DFT results

Compound, Space group, Case, Functional, Result, measured
HHgOF, P212121, -, r2SCAN+D3(BJ), lattice constant a 4.927 Å; lattice constant b 5.904 Å; lattice constant c 6.904 Å, "a = 4.963, b = 5.92, c = 6.857 Å (diffraction, on the paper's own axes)"
ZrSnS4, Imma, -, r2SCAN meta-GGA, lattice constant a 7.341 Å; lattice constant b 7.382 Å; lattice constant c 10.59 Å; density 3.915 g/cm³; mean distance to the nearest neighbour 2.563 Å; shortest distance between two atoms 2.559 Å, -
2H-tantalum diselenide, P63/mmc, "antimony incorporated on the selenium sublattice (SbSe), Sb doping level: 2.78%", r2SCAN+D3(BJ), lattice constant a 3.449 Å; lattice constant c 13.06 Å; mean distance from the doped site to its 3 nearest neighbours 2.814 Å; change in volume per atom 0.752 %, -
orthorhombic silicon disulfide, Ibam, "platinum incorporated on the silicon sublattice (PtSi), 1 out of 16", HSE06+D3, lattice constant a 5.526 Å; lattice constant b 10.09 Å; lattice constant c 5.619 Å; mean distance from the doped site to its 4 nearest neighbours 2.248 Å; change in volume per atom 0.609 %, -
RbLiRuF6, P312, -, r2SCAN meta-GGA, lattice constant a 5.266 Å; lattice constant c 6.125 Å; density 3.470 g/cm³; mean distance to the nearest neighbour 2.036 Å; shortest distance between two atoms 1.929 Å, -
Sr2RuCo3Ge4, C222, "iridium incorporated on the cobalt sublattice (IrCo) (site 2 of 3), 1 out of 9", r2SCAN meta-GGA, lattice constant a 5.783 Å; lattice constant b 5.785 Å; lattice constant c 10.80 Å; mean distance from the doped site to its 4 nearest neighbours 2.427 Å; change in volume per atom 0.872 %, -
Mg2Ni3As, P63/mmc, -, r2SCAN meta-GGA, lattice constant a 4.976 Å; lattice constant c 7.483 Å, -
Au3In4Sn2, P3m1, "Mg substituting for Sn (site 1 of 2), 1 in 8", r2SCAN meta-GGA, lattice constant a 4.701 Å; lattice constant c 11.29 Å; mean distance from the doped site to its 4 nearest neighbours 2.815 Å; change in volume per atom -0.958 %, -
W2Si3Ge, Amm2, -, r2SCAN meta-GGA, lattice constant a 4.585 Å; lattice constant b 4.585 Å; lattice constant c 7.896 Å; density 10.50 g/cm³; mean distance to the nearest neighbour 2.604 Å; shortest distance between two atoms 2.576 Å, -
Pt2CuAl, I4/mmm, "gallium incorporated on the aluminum sublattice (GaAl), 1 out of 8", r2SCAN meta-GGA, lattice constant a 4.004 Å; lattice constant c 6.874 Å; mean distance from the doped site to its 12 nearest neighbours 2.711 Å; change in volume per atom 0.154 %, -
VIr2Co, P4/mmm, "niobium incorporated on the vanadium sublattice (Nb_V), 1 out of 8", r2SCAN meta-GGA, lattice constant a 3.775 Å; lattice constant c 3.633 Å; mean distance from the doped site to its 12 nearest neighbours 2.676 Å; change in volume per atom 1.134 %, -
Mg2Zn5O7, Immm, -, r2SCAN meta-GGA, lattice constant a 3.009 Å; lattice constant b 4.247 Å; lattice constant c 21.04 Å, -